HSE06@PBE run on trigonal Al2 Ga1 In3 N6 (P3m1), P3m1-type order, 12% pairs of dissimilar atoms finished: calculated bandgap energy = 1.39 eV
DFT (PBE) run on In3AlAs4 (Cm), -1.5% biaxial strain in the (001) plane finished: strain energy per atom = 3.578 meV/atom, average in-plane stress (σxx + σyy)/2 (tensile > 0) = -1.404 GPa
DFT (PBE) run on Cu1 O2 Sn1, sheet, uniaxial ΔL/L0 = +1.2% along the in-plane direction orthogonal to a shortest lattice vector finished: mean distance to the closest neighbouring atom = 2.030 Å, vertical distance between the top and bottom atoms = 1.530 Å, shortest bond length from O to its first coordination sphere = 1.947 Å, distance from oxygen to the furthest atom in its first coordination sphere = 1.975 Å, resulting in-plane strain in the transverse direction = -0.575 %
DFT (PBEsol) run on tetragonal O4 Sn3 Zn1 (P4mm) (remark: doubtful: it includes the strain energy of another functional's geometry) finished: enthalpy of formation = -1.24 eV/atom
PBE+D3(BJ) run on monoclinic ordered TiCl1.5Br1.5 (Pm) finished: average nearest-neighbor distance at the 6-coordinate Ti site = 2.482 Å
GFN1-xTB (tight binding) run on orthorhombic Al3 As1 P2 (Pmm2), +3.6% [001]/[100] shear strain (remark: without LO-TO splitting) finished: highest optical phonon frequency at Γ = 417 cm-1
HSE06 hybrid DFT run on orthorhombic ordered Hf0.5Ti0.5TaO4 (C222) finished: magnetic moment per atom = 0.07 Bohr magnetons per atom
MACE-MPA-0 (machine-learned potential) run on stannite-type Cu2NiSnS4 finished: volume per atom = 19.2 Å³/atom
HSE06@PBE run on h-WO3 (P6/mmm) finished: calculated smallest direct gap = 2.939 eV; vs measured: WO3 (P21/c): smallest direct gap = 3.5 eV (direct optical gap, photoelectrochemical)
PET-OMAD-S (machine-learned potential) run on zinc-blende ZnS finished: volume per atom = 19.2 Å³/atom; vs measured: volume = 19.09 Å³/atom (diffraction)
r2SCAN meta-GGA run on Pb1 Sb2 Se2 Te2, sheet (remark: doubtful) finished: electron affinity (EA) = 5.54 eV
DFT-LDA run on monoclinic Co1 Ni3 Si4 Ti4 (Pm), ε_biax = -2% in the (001) plane finished: DOS near EF (about ±0.4 eV) = 0.564 states/eV per atom, strain energy per atom = 10.76 meV/atom, average in-plane stress (σxx + σyy)/2 (tensile > 0) = -7.335 GPa